hexagonal RbVCl3 (P63/mmc, #194), under biaxial strain of +1.5% in the (0001) plane by MACE-MPA-0 (machine-learned potential) → volume 27 Å^3/atom; vs experiment: unstrained RbVCl3 (P63/mmc): volume = 25.77 Å³/atom (diffraction)